Calculated properties

DFT (PBEsol) gives HfTaC2 [P-4m2] a density of states within about 0.4 eV of the Fermi level of 0.334 states/eV per atom, a shear modulus (Hill average) of 69.30 GPa, a Young's modulus (Hill average) of 186.7 GPa and an energy of mixing from HfC and TaC in the F-43m structure of -38.20 meV/atom. Measurements on HfTaC2 (alloy, Fm-3m) find a Young's modulus of 549 GPa (95.7% dense).